According to DSH, tetragonal carbon dioxide in P42/mnm (pressure: 8 GPa) (remark: doubtful: the result may have an error that comes from the set-up or the analysis) has an optical transition energy (median) of 15.48 eV.
According to HSE06+D3(BJ), monoclinic C2H9N11O8 in C2/c (pressure: 2 GPa) has a computed direct band gap of 4.613 eV and a directional harmonic mean hole mass ⟨1/m_h*⟩⁻¹ of 3.534 m0.
At the TM level, tetragonal MgHgPb2As4 in I-4 (biaxially strained by +1% in the (001) plane) shows a strain energy of 0.825 meV/atom and an average in-plane stress (tensile positive) of 0.459 GPa.
According to r²SCAN, Hf3Si3N8 in C2 has a formation energy of -1.45 eV per atom.
According to r2SCAN+D3(BJ), trigonal W2V2SSe7 in P3m1 has a mean density of states in a window of roughly ±0.4 eV centred on E_F of 0.216 states/eV per atom, an electron spin polarization in an energy window around E_F of -23.19 % and a largest on-site spin moment of 1.099 μ_B.
According to r2SCAN+D3(BJ), trigonal Sn2PtS3Se3 in P3m1 (-0.5% [1-100] uniaxial strain) has a computed bandgap energy of 0.46 eV.
In experiments on GaS (P63/mmc), the volume is 21.57 Å³/atom (diffraction). At the rev-vdW-DF2 level, rhombohedral gallium(II) sulfide in R-3m shows an average volume per atom of 21.8 Å³ per atom.
According to r²SCAN, tetragonal Ti5MoCu4 in P4/mmm has an average volume per atom of 14.7 Å³ per atom.
At the TM level, tetragonal PtSiGe in I-4 (remark: doubtful: it includes the strain energy of another functional's geometry) shows a relative energy vs. P4/nmm ordering of 15.76 meV/atom.
At the LDA level, trigonal Ba3FeSb2O6 in P-3m1 shows a mean density of states in a window of roughly ±0.4 eV centred on E_F of 0.472 states/eV per atom, an electron spin polarization in an energy window around E_F of -51.67 % and a largest on-site spin moment of 3.453 μ_B.
At the r²SCAN level, hexagonal zinc sulfide in P63mc (biaxially strained by +3% in the (0001) plane) shows a strain energy of 16.90 meV/atom and an average in-plane stress (tensile positive) of 4.466 GPa.
According to GGA-PBEsol, cubic RuBi2 in Fm-3m has a formation energy of 0.21 eV per atom.
At the GGA-PBEsol level, PrFe2C2 in I4/mmm shows a formation energy of -0.35 eV per atom.
At the PET-OMAD-S (machine-learned potential) level, SrMoO3 in Imma (-0.8% biaxial strain in the (001) plane) shows a strain energy of 1.200 meV/atom and an average in-plane stress (tensile positive) of -1.851 GPa.
As measured, CdSiO3 (phase not stated) has a formation enthalpy of -1189 kJ/mol (298 K). At the GGA-PBEsol level, CdSiO3 in R-3c shows a formation energy of -2.00 eV per atom.
At the r2SCAN+D3(BJ) level, C2H4N4 in P21/c (at 1 GPa) shows an electron effective mass of 1.72 m0.
According to r²SCAN, hexagonal ZrAgSn in P-62m (using the ZrAgAl cell parameters) has a bulk modulus of 184 GPa.
According to GGA-PBEsol, cubic Li3Mg in Fm-3m (using the Li3Tl cell parameters) has a computed bandgap energy of 0.00 eV.
At the GGA-PBEsol level, GaB2As2Sb in Imm2 shows a formation energy of 0.15 eV per atom.
According to WC, orthorhombic MgLu3Rh3Zn2 in Amm2 has a mean density of states in a window of roughly ±0.2 eV centred on E_F of 0.500 states/eV per atom.
At the HSE level, CsKTi2O12I2 in C2 shows a minimum first-shell coordination distance d_min of K of 2.907 Å and a longest K–X distance (X = first-shell neighbor) of 2.984 Å.
According to r2SCAN+D3(BJ), W2V2S5Te3 in Pm has a minimum first-shell coordination distance d_min of V of 2.306 Å and a longest V–X distance (X = first-shell neighbor) of 2.387 Å.
According to GGA-PBEsol, tetragonal AgAl3P2Se2 in P-4m2 has an average volume per atom of 22.2 Å³ per atom.
At the r²SCAN level, orthorhombic Re5Fe3 in Cmmm shows an average volume per atom of 13.0 Å³ per atom.
According to PET-OMAD-S (machine-learned potential), Mg2AsP7 in P1 (-2% uniaxial strain along [001]) has an average volume per atom of 19.5 Å³ per atom.
At the BEEF-vdW level, tetragonal Nb5CuAl4 in P4/mmm shows an average volume per atom of 16.5 Å³ per atom.
At the PET-MAD-S 1.6 (machine-learned potential) level, TaAsSe in Immm shows a lowest optical phonon frequency at Γ (imaginary shown as negative) of 89.86 1/cm.
At the SCAN level, trigonal Bi2CN2O2 in P-3m1 shows an electron effective mass of 0.66 m0.
At the PET-OMat-S (machine-learned potential) level, tetragonal ScTi2BiO6 in I4mm shows an elastic tensor component C44 of 17.46 GPa, a Poisson's ratio (Voigt–Reuss–Hill average) of 0.359, a longitudinal acoustic velocity (polycrystalline average) of 5.196 km s⁻¹, a polycrystalline transverse sound velocity of 2.436 km s⁻¹ and a Debye temperature from elastic constants of 332.8 K.
At the rev-vdW-DF2 level, tetragonal Pt4Cu2InGa in I4/mmm shows a formation energy of -0.39 eV per atom.
At the PET-OMat-S (machine-learned potential) level, FeCuSi in P63/mmc (remark: not the ground state) shows a formation energy of -0.08 eV per atom.
At the optPBE-vdW level, hexagonal LuIrAl in P-62m shows a mean density of states in a window of roughly ±0.2 eV centred on E_F of 0.632 states/eV per atom.